DFT results

PET-MAD-S 1.6 (machine-learned potential) run on GaScYN3 (C2/m) finished: formation energy per atom = -1.39 eV atom⁻¹
r2SCAN run on TaSbS5 (I4mm) finished: formation energy per atom = -0.23 eV atom⁻¹
MACE-MPA-0 (machine-learned potential) run on MgCAg3 (Pm-3m) finished: formation energy per atom = 0.61 eV atom⁻¹
PBE run on Pb2CGe (P-4m2) finished: formation energy per atom = 0.99 eV atom⁻¹
LDA run on SiSn (P6_3mc), initially P63mc, polymorph 2 (remark: doubtful: it includes the strain energy of another functional's geometry) finished: formation energy per atom = 0.15 eV atom⁻¹
r2SCAN run on CuScF4 (R-3m) finished: formation energy per atom = -3.08 eV atom⁻¹
PBE run on La3LuO4Cl4 (I4mm) finished: formation energy per atom = -3.12 eV atom⁻¹
PBEsol run on ZnAu2GeS4 (I-42m) finished: formation energy per atom = -0.23 eV atom⁻¹
LDA run on AuPdTi2 (Pmm2) (remark: doubtful: it includes the strain energy of another functional's geometry) finished: formation energy per atom = -0.51 eV atom⁻¹
PBE+U run on SrNiGe2O6 (C2/c) finished: formation energy per atom = -2.27 eV atom⁻¹
RPBE run on monoclinic HfO2 (P21/c) (remark: doubtful: it includes the strain energy of another functional's geometry) finished: formation energy per atom = -3.36 eV atom⁻¹ [lab value: formation enthalpy -1145 kJ/mol (298 K, Barin thermochemical tables)]
rVV10 run on PtWS2Se2 (C2/m) finished: formation energy per atom = -0.28 eV atom⁻¹
PBEsol run on Mo2W2Ge3Si5 (Amm2) finished: formation energy per atom = -0.35 eV atom⁻¹
LDA run on InAlO3 (R3c) finished: formation energy per atom = -2.60 eV atom⁻¹
AM05 run on CaFe2Se4 (I41/amd) (remark: doubtful: it includes the strain energy of another functional's geometry) finished: formation energy per atom = -0.45 eV atom⁻¹
r2SCAN run on Ru3Ir (P-6m2) finished: formation energy per atom = -0.03 eV atom⁻¹
PBE run on Ti4WC5 (R-3m) finished: formation energy per atom = -0.75 eV atom⁻¹
rev-vdW-DF2 run on rock-salt InSe (Fm-3m) finished: formation energy per atom = -0.47 eV atom⁻¹ [lab value: InSe (R3m): formation enthalpy -118 kJ/mol (at 298 K)]
revPBE run on A15 SnZr3 (Pm-3n) (remark: doubtful: it includes the strain energy of another functional's geometry) finished: formation energy per atom = -0.33 eV atom⁻¹
r2SCAN run on YNbO4 (yttrium niobate) (P4/nbm) finished: formation energy per atom = -3.46 eV atom⁻¹
LAK run on CSi2O6 (C2) (remark: doubtful: it includes the strain energy of another functional's geometry) finished: formation energy per atom = -2.34 eV atom⁻¹
r2SCAN run on Sn2CuAu5 (Pmm2) (remark: doubtful: it includes the strain energy of another functional's geometry) finished: formation energy per atom = 0.00 eV atom⁻¹
SCAN run on Ti2LaRbS6 (P4/mmm) (remark: doubtful: it includes the strain energy of another functional's geometry) finished: formation energy per atom = -1.68 eV atom⁻¹
PBE+D3(BJ) run on AlGa3N3As (P3m1) (remark: doubtful: it includes the strain energy of another functional's geometry) finished: formation energy per atom = -0.36 eV atom⁻¹
SevenNet-l3i5 (machine-learned potential) run on CuGeO2 (P4/nmm) (remark: doubtful: it includes the strain energy of another functional's geometry) finished: formation energy per atom = -0.75 eV atom⁻¹
PBEsol run on GaAu3Ag3Sb (R3m) finished: formation energy per atom = 0.01 eV atom⁻¹
PET-MAD-S 1.6 (machine-learned potential) run on GaB3P4 (P-43m) finished: formation energy per atom = -0.30 eV atom⁻¹
PBEsol run on PbScLa (I4/mmm) finished: formation energy per atom = -0.52 eV atom⁻¹
r2SCAN run on Ga3SbN4 (Cm) finished: formation energy per atom = -0.10 eV atom⁻¹
MACE-MPA-0 (machine-learned potential) run on Cd3BaTe4 (Pm-3m) finished: formation energy per atom = -0.54 eV atom⁻¹
PBE run on Sn3Ge3N8 (Imm2) (remark: doubtful: it includes the strain energy of another functional's geometry) finished: formation energy per atom = 0.24 eV atom⁻¹
r2SCAN run on Ta2W2Se3Te5 (P3m1) (remark: doubtful: it includes the strain energy of another functional's geometry) finished: formation energy per atom = -0.41 eV atom⁻¹